Computed values

Compound & Symmetry & Theory & Result & measured \\
\hline
potassium hexaiodotellurate & P2$_1$/c, no. 14 & r²SCAN+rVV10 & calculated energy band gap 1.81 eV & optical gap = 1.38 eV (optical) \\
HfP2 & Pnma & r²SCAN+rVV10 & calculated density 8.18 g/cm³; energy relative to the most stable decomposition products -72 meV atom⁻¹; cohesive energy per atom 5.64 eV/atom; density of states at the Fermi level 0.12 per eV per atom & density = 8.165 g/cm³ (X-ray) \\